CsBaI3 (space group Pm-3m)
functional: SevenNet-0+D3(BJ) (machine-learned potential)
Hill shear modulus: 7.86 GPa
Hill-averaged Young's modulus: 21.61 GPa
second-order elastic constant C11: 53.98 GPa
second-order elastic constant C12: 16.11 GPa
second-order elastic constant C44: 3.95 GPa
Poisson's ratio (Hill): 0.375

WZ InP
functional: GFN1-xTB (tight binding)
remark: without LO-TO splitting
top zone-centre optical mode: 336 cm^-1
measured: InP (F-43m): highest zone-centre phonon 304 cm⁻¹ (at room temperature, by Raman scattering, on a single crystal)

HfNb4C5 (space group R-3m, rhombohedral), +2.4% (0001) biaxial strain, out-of-plane dimension fixed
functional: MACE-MPA-0 (machine-learned potential)
strain energy: 28.14 meV atom⁻¹
average in-plane normal stress (+ tensile, − compressive): 15.30 GPa

Mn3NiZn4 (space group Cmmm)
functional: SevenNet-l3i5 (machine-learned potential)
Hill shear modulus: 42.62 GPa
Hill-averaged Young's modulus: 114.8 GPa
Poisson's ratio (Hill): 0.346
aggregate compressional wave velocity V_P: 4.878 km/s
transverse elastic wave velocity in the polycrystal: 2.365 km/s
elastic Debye temperature θ_D: 334.7 K

YMnF6 (space group P42/mcm, tetragonal)
functional: PBE+U
magnetic moment: 0.50 μB/atom

BaFeCoAs2 (space group I-4m2, tetragonal), -1% biaxial strain parallel to (001)
functional: PBE
ε_⊥ (normal to the (001) plane): 1.046 %

HfPdAl (space group F-43m, cubic)
functional: r2SCAN
atomic volume: 19.6 Å^3/atom

NaLi5P2 (space group P3m1, trigonal), +2% biaxial strain parallel to (0001)
functional: HSE06@PBE
theoretical VBM–CBM gap: 1.65 eV

Sr3SiSe (space group P3m1, trigonal), at 1 GPa
functional: PBEsol
electron band mass: 0.30 m0

BaSrRu2O6 (space group Imm2), +1% biaxial strain in the (001) plane
functional: LDA
atomic volume: 12.0 Å^3/atom

AlB2N3 (space group P-6m2, hexagonal)
functional: LDA
density of states N(E) averaged over approximately E_F ± 0.4 eV: 0.107 states/eV per atom

SiGe (space group I-4m2, tetragonal)
functional: PBE
density of states N(E) averaged over approximately E_F ± 0.2 eV: 0.372 states/eV per atom
⟨v_F⟩: 12.94 10⁵ m/s

HfSSe (space group P3m1, trigonal), under +2.25% shear between [1-100] and [0001]
functional: PBE+D3(BJ)
nearest-neighbor distance averaged over all atoms: 2.582 angstrom
smallest first-neighbour distance of sulfur: 2.539 angstrom
longest center-to-vertex distance in the S coordination polyhedron: 2.540 angstrom

TiSiO4 (space group F-43m, cubic), at 1.5 GPa
functional: PBE
atomic volume: 20.7 Å^3/atom

Li16Ta2N8O (space group R-3, rhombohedral), +0.75% biaxial strain parallel to (0001)
functional: MACE-MPA-0 (machine-learned potential)
atomic volume: 10.0 Å^3/atom

Li2H2PCl (space group Amm2, orthorhombic)
functional: PBE+D3
density of states N(E) averaged over approximately E_F ± 0.2 eV: 0.093 states/eV per atom

ZrTiSi2 (space group Pmn21, orthorhombic)
functional: vdW-DF-C09
atomic volume: 16.1 Å^3/atom

GaAl4Sb5 (space group Cm, monoclinic), -2.4% biaxial strain parallel to (100)
functional: LDA
hole eff. mass (directional harmonic avg.): 0.139 m0

InGa3N4 (space group Pm, monoclinic)
functional: PBE
frequency of the lowest Γ-point optical mode (negative values denote imaginary frequencies): 103.0 cm^-1

Al4Te2SeS (space group P3m1, trigonal)
functional: PBE+D3(BJ)
atomic volume: 26.5 Å^3/atom

SiO2 (space group C2221, orthorhombic)
functional: r2SCAN
a-axis lattice constant: 4.942 angstrom
lattice parameter b: 8.844 angstrom
unit-cell parameter c: 8.206 angstrom
calculated density: 2.225 g/cm3
nearest-neighbor distance averaged over all atoms: 1.607 angstrom
smallest first-neighbour distance of oxygen: 1.602 angstrom
measured: a = 5.034, b = 8.755, c = 8.212 Å (diffraction, on the paper's own axes), density 2.26 g/cm³ (α-tridymite)

LiHS (space group Pmc21, orthorhombic), -2% strain applied along the [010] axis
functional: PBE+D3(BJ)
atomic volume: 14.7 Å^3/atom
measured: unstrained LiHS (Pmc21): volume 15.81 Å³/atom (diffraction)

KFeZrF7 (space group Cmcm, orthorhombic)
functional: r2SCAN
theoretical band gap on the k-point mesh, which may exceed the true gap (0 if below 0.1 eV): 1.20 eV

NaLiNb2O6 (space group R3, rhombohedral), -1.5% strain applied along the [0001] axis
functional: PBE
hole eff. mass (directional harmonic avg.): 2.977 m0
strain energy: 1.520 meV atom⁻¹
uniaxial stress σ (positive in tension): -2.488 GPa

InGa3Se4 (space group P3m1, trigonal), lattice fixed to that of InGa3S4
functional: r2SCAN
theoretical VBM–CBM gap: 1.12 eV

SrAl2SnO6 (space group R32), at 12 GPa
functional: PBE0
theoretical lowest direct band-gap energy E_dir: 3.084 eV

Sn3S4Se2, 2D sheet, uniaxial strain ε_yy = +1.5%, y in-plane and ⊥ shortest lattice vector
functional: PBEsol
hole eff. mass (directional harmonic avg.): 0.387 m0
strain energy: 1.627 meV atom⁻¹
uniaxial stress (tension positive): 0.979 N/m

GeSi5 (space group C2/m, monoclinic), +3.6% (100) biaxial strain, out-of-plane dimension fixed
functional: GFN1-xTB (tight binding)
strain energy: 29.57 meV atom⁻¹
average in-plane normal stress (+ tensile, − compressive): 5.162 GPa

rock-salt TiN (space group Fm-3m, cubic), -0.75% biaxial strain parallel to (001)
functional: LDA
density of states N(E) averaged over approximately E_F ± 0.2 eV: 0.400 states/eV per atom
⟨v_F⟩: 7.331 10⁵ m/s

CrNiAs (space group P-62m, hexagonal), -3.6% biaxial strain parallel to (0001)
functional: LAK
magnetic moment: 1.05 μB/atom
measured: unstrained CrNiAs (P-62m): saturation moment per atom 0.3713 μB (powder, 4.2 K, SQUID magnetometry)

PbCdSSe (space group P4/mmm, tetragonal)
functional: r2SCAN
a-axis lattice constant: 4.103 angstrom
unit-cell parameter c: 5.920 angstrom
calculated density: 7.174 g/cm3
nearest-neighbor distance averaged over all atoms: 2.901 angstrom

Zn3SSeTe (space group Cm, monoclinic), -1.6% strain applied along the [010] axis
functional: Stillinger-Weber (force field)
strain energy: 2.070 meV atom⁻¹
uniaxial stress σ (positive in tension): -1.786 GPa